compound & space group & system & functional & volume [Å^3/atom] & expt. \\
\hline
tetragonal spinel ZnV$_{2}$O$_{4}$ & - & biaxially strained by +3% in the (001) plane & SevenNet-l3i5 (machine-learned potential) & 11.3 & unstrained ZnV2O4 (Fd-3m): volume = 10.62 Å³/atom (diffraction) \\
V$_{4}$Se$_{7}$S & P3m1 & without spin polarization & rVV10 & 20.2 & - \\
PtMoO$_{4}$ & Pnc2 & - & DFT-PBEsol & 11.3 & - \\
NiAs-type TiTe & - & at a pressure of 4.5 GPa & PET-OMAD-S (machine-learned potential) & 19.6 & TiTe (P63/mmc) at ambient pressure: volume = 20.34 Å³/atom (diffraction) \\
TiRuSi & Pnma & - & r²SCAN+D3(BJ) & 14.2 & TiRuSi (Ima2): volume = 14.16 Å³/atom (diffraction) \\
Pb$_{5}$SnSe$_{6}$ & P$\bar{3}$m1 & biaxially strained by +2% in the (11$\bar{2}$0) plane & GFN1-xTB (tight binding) & 25.9 & - \\
Y$_{5}$FeAg$_{4}$ & P4/mmm & - & MACE-MPA-0 (machine-learned potential) & 23.5 & - \\
Sr$_{2}$Pt$_{3}$AuSn$_{4}$ & P$\bar{4}$m2 & - & DFT-r2SCAN & 23.6 & - \\
In$_{4}$SnC$_{2}$Te & P$\bar{6}$m2 & - & DFT-PBEsol & 19.6 & - \\
C28H18P6 & P-1 & - & r²SCAN+D3(BJ) & 12.0 & - \\
Ni2Cu4In7Sn & Pm & - & DFT-PBEsol & 18.9 & - \\
Ga$_{4}$Si$_{2}$TeSe & I$\bar{4}$ & at a pressure of 2 GPa & DFT-HSE06 & 23.8 & - \\
Zr$_{3}$Ge$_{4}$ & Cmcm & biaxially strained by +2% in the (100) plane & PET-MAD-S 1.6 (machine-learned potential) & 19.2 & - \\
Ti3ZrC3 & Cmcm & - & MACE-MPA-0 (machine-learned potential) & 12.2 & - \\
Ru3Co2Rh3 & Pmm2 & - & PET-OMat-S (machine-learned potential) & 13.2 & - \\
Ga & R$\bar{3}$m & biaxially strained by -2.25% in the (0001) plane & PET-MAD-S 1.6 (machine-learned potential) & 20.7 & unstrained Ga (Cmcm): volume = 18.68 Å³/atom (257 K, diffraction) \\